First-principles data

| formula | symmetry | system | functional | remark | result | experiment |
|---|---|---|---|---|---|---|
| cubic Ti₃CrN₄ | Pm3̄m | bismuth-on-chromium substitution, 1 out of 4 | GGA-PBEsol | - | lattice parameter a 4.249 Å; doped-site bond distance d_avg, averaged over the 6 nearest neighbours 2.267 Å; relative variation of the volume per atom 5.319 % | - |
| Co2FeAl | Fm-3m | - | GGA-PBEsol | - | lattice parameter a 5.624 Å; D_calc 7.495 g/cm3; average nearest-neighbor distance ⟨dNN⟩ 2.435 Å; minimum interatomic distance 2.435 Å | a = 5.73 Å (polycrystal, X-ray diffraction) |
| rhombohedral ordered Ga₀.₅Al₀.₅Sb | R3m | - | LDA | - | lattice parameter a 4.311 Å; c-axis lattice parameter 21.11 Å; D_calc 4.989 g/cm3; average nearest-neighbor distance ⟨dNN⟩ 2.633 Å; minimum interatomic distance 2.627 Å | - |
| trigonal ScVS₂Se₂ | P3m1 | - | HSE | - | largest atomic spin magnetic moment 1.112 μ_B | - |
| cubic Si₄GeC₃ | P4̄3m | - | GGA-PBE | - | cell volume per atom 12.8 A^3/atom | - |
| orthorhombic TiGeSi (100) surface | Fdd2 | 4.9 Å thick film | GGA-PBEsol | - | density of states N(E) averaged over approximately EF ± 0.4 eV 0.536 states/eV per atom | - |
| Cs₂SnI₆ double perovskite | - | - | GGA-PBEsol | - | lattice parameter a 11.54 Å | a = 11.628 Å (293 K, diffraction) |
| IrCo3GeSi3 | R3 | neutral Ir vacancy, 32-atom cell, from the pure elements | LDA | doubtful: it includes the strain energy of another functional's geometry | formation energy 1.99 eV | - |
| monoclinic BaHgPb (001) surface | C2/m | 6.1 Å thick film | PET-OMAD-S (machine-learned potential) | - | specific surface energy 0.37 J m-2 | - |
| orthorhombic MgZnSiO₄ | Imma | indium-on-silicon substitution, 1 out of 8 | r²SCAN | - | lattice parameter a 5.700 Å; b lattice parameter 5.786 Å; c-axis lattice parameter 8.491 Å; doped-site bond distance d_avg, averaged over the 6 nearest neighbours 2.155 Å; relative variation of the volume per atom 2.190 % | - |
| Hf2ZrMoO8 | Amm2 | neutral O vacancy (site 2 of 6), 24-atom cell | GGA-PBEsol | - | net spin magnetic moment per cell 4 μ_B; largest atomic spin magnetic moment 1.676 μ_B | - |
| zeta′-Au₅Sn | - | neutral gold vacancy (next to 10 Au and 2 Sn), Sn-rich limit, 24-atom supercell | PET-OMAD-S (machine-learned potential) | - | formation energy 0.37 eV | - |